Computed values

Measurements on RbCeSe2 (R-3m) find a volume of 32.86 Å³/atom (153 K, diffraction). According to MS1, RbCeSe2 (space group R-3m) has a volume per atom of 34.0 Å³/atom.
According to HSE12s, a Zr₂WVC₄(112̄0) slab (space group No. 160) (4.7 Å film) (remark: doubtful: it includes the strain energy of another functional's geometry) has a specific surface energy of 3.18 J/m².